DFT results

- CGeV2 MAX phase: PET-OMat, Reuss's bound at 300 K, on a structure that the potential relaxed and DFT didn't compression modulus 166 GPa [observed: bulk modulus = 165 GPa (MAX phase)]
- rock salt SnTe: AM05 compression modulus 45 GPa [observed: bulk modulus = 42 GPa (rock-salt)]
- B4Tb in P4/mbm: LDA compression modulus 198 GPa [observed: bulk modulus = 176.1 GPa (powder, 295 K, diamond-cell XRD to 10 GPa)]
- Be3Mn4Si3O12S in P-43n: PET-OMat, Reuss's bound at 300 K, on a structure that the potential relaxed and DFT didn't compression modulus 107 GPa [observed: bulk modulus = 111 GPa (helvite, single crystal, single-crystal compression)]
- Ta2AlC MAX phase in P63/mmc: revTPSS compression modulus 207 GPa [observed: bulk modulus = 251 GPa (MAX phase)]
- orthorhombic perovskite NaO3Os: r2SCAN compression modulus 167 GPa [observed: bulk modulus = 152 GPa (orthorhombic perovskite, synchrotron XRD compression to 41 GPa)]
- Y-123 (Ba2Cu3O7Y): BLYP, Reuss's bound, as under hydrostatic pressure compression modulus 82 GPa [observed: bulk modulus = 72.5 GPa (200 K, bulk YBCO with microcracks)]
- eitelite C2MgNa2O6: RPBE, Reuss's bound, as under hydrostatic pressure compression modulus 44 GPa [observed: bulk modulus = 71.1 GPa (single crystal, synchrotron single-crystal XRD in a diamond-anvil cell to 13.7 GPa)]
- rhombohedral Bi in R-3m: vdW-DF2 compression modulus 21 GPa [observed: bulk modulus = 31.5 GPa (300 K)]
- alpha-CW: vdW-DF2 compression modulus 332 GPa [observed: bulk modulus = 383.8 GPa (polycrystal, ultrasonic velocities to 14 GPa)]
- cubic ClNaO3: rev-vdW-DF2 compression modulus 29 GPa [observed: bulk modulus = 25.6 GPa (single crystal, 298 K, from single-crystal elastic constants)]
- AlO3Sc perovskite: PBE compression modulus 205 GPa [observed: bulk modulus = 218 GPa (isothermal equation of state from diffraction to 5.2 GPa)]